Calculated properties

Compound, Symmetry, Method, Calculated band gap [eV], expt.
CsHBr4, Cm, HSE, 3.39, -
HgGaF4, P-1, an optimally tuned hybrid with spin-orbit coupling, 6.55, -
SrZn3ZrN4, P42/m, r²SCAN, 2.07, -
NaCuS, P-6m2, HSE, 1.37, -
Rb2GeSe3, C2/m, r²SCAN, 1.86, -
ordered Cs1.5Na1.5Bi, R-3m, r2SCAN+rVV10, 0.52, -
CsTa(BO3)2, R-3m, HSE, 4.55, -
SrHf(BO3)2, R-3, HSE, 7.09, -
Cd2Pt3O8, P63mc, r²SCAN, 1.15, -
TlPbF3, R3c, HSE, 4.72, -
GeAs2Te4, R-3m, HSE, 0.46, -
defect chalcopyrite CdGa2Se4, I-4, HSE, 2.40, band gap 2.43 eV
In5Cr3O12, I213, HSE, 2.88, -
CaCd3, Pm-3m, r²SCAN, 0.00, -
NaSc(SeO3)2, Pnma, HSE, 5.38, "optical gap 5.5 eV (298 K, UV-vis diffuse reflectance)"
LiBr3·2H2O, P2/m, r2SCAN+rVV10, 2.06, -
tin disulfide, P-31c, r2SCAN+rVV10, 1.72, SnS2 (2H): band gap 2.18 eV
Cs6W2MoO12, C2/m, HSE, 6.22, -
SrHgGeSe4, Ama2, HSE, 2.06, optical gap 2.42 eV (at an unstated temperature)
SrSc2S4, P2/m, r²SCAN, 1.48, -
Li2BeCl4, I-4, DD-r2SCANH, 9.66, -
ThRh6As4, P-6m2, r²SCAN, 0.00, -
TlPd2S3, P-3m1, HSE, 1.09, -
Li2ZnGeO4, Pc, HSE, 5.12, -